At the DFT (LDA) level, the Heusler TiCo2Al (110) surface (4.1 Å film) shows a computed band gap of 0.00 eV.
At the DD-r2SCANH level, K2TeIBr3 (Fmm2) shows a computed band gap of 3.55 eV.
According to DFT-PBEsol, the YScAg4 (110) surface (P4/mmm) (10.1 Å film) has a computed band gap of 0.00 eV.
At the DFT-PBEsol level, the Y6Al2O (111) surface (Fm-3m) (10.9 Å film) shows a computed band gap of 0.00 eV.
According to HSEsol, the (100) surface of CaRuCoSi2 (I-4m2) (12.0 Å film) has a computed band gap of 0.00 eV.
At the HSE06+D3(BJ) level, Ga2AlInTe2S2 (Cm) shows a computed band gap of 1.41 eV.
At the DFT-HSE06 level, Ba3PtPd4Au4 (P2) shows a computed band gap of 0.00 eV.
According to HISS, the ordered GaP0.6As0.4 (100) surface (Imm2) (7.8 Å film) has a computed band gap of 2.09 eV. Measurements on bulk GaP0.6As0.4 (alloy, F-43m) find a band gap of 2.1 eV (300 K).